We ran r²SCAN on Li₂AgSb (F4̄3m) and found that its electronic permittivity by r2SCAN is 15.43.
We ran r²SCAN on K₃Au₃Bi₂ (R3̄m) and found that its electronic permittivity by r2SCAN is 11.96.
We ran r²SCAN on NaMgSb (F4̄3m) and found that its electronic permittivity by r2SCAN is 7.90.
In the lab, SbI3 (R-3) shows an electronic permittivity of 4.4 (along c). We ran r²SCAN on SbI₃ (C2/m) and found that its electronic permittivity by r2SCAN is 6.55.
When AgInSiTe₄ (I4̄) is calculated with r²SCAN, the electronic permittivity by r2SCAN is 9.61.
We ran r²SCAN on Pb₂BrCl₃ (P2₁/m) and found that its electronic permittivity by r2SCAN is 5.06.
We ran r²SCAN on NaBH₄ (P4₂/nmc) and found that its electronic permittivity by r2SCAN is 2.50.
Measurements on SnO2 (P42/mnm) find an electronic permittivity of 4.1 (approximate value). When rutile SnO₂ is calculated with r²SCAN, the electronic permittivity by r2SCAN is 4.12.
We ran r²SCAN on CaLa₂SnO₆ (R3̄) and found that its electronic permittivity by r2SCAN is 4.15.
Measurements on PbI2 (2H, P-3m1) find an electronic permittivity of 5.9 (along c). When PbI2 (Pnnm) is calculated with r²SCAN, the electronic permittivity by r2SCAN is 6.00.
When BAsO₃ (Cc) is calculated with r²SCAN, the electronic permittivity by r2SCAN is 2.94.
We ran r²SCAN on Ca₂SBr₂ (P3̄m1) and found that its electronic permittivity by r2SCAN is 3.52.